When LaN (Fm-3m) is measured, the volume is 18.62 Å³/atom (diffraction).
Q: What does optB88-vdW give for rock-salt LaN (space group Fm3̄m, #225)?
A: The V/N is 18.6 Å³ per atom.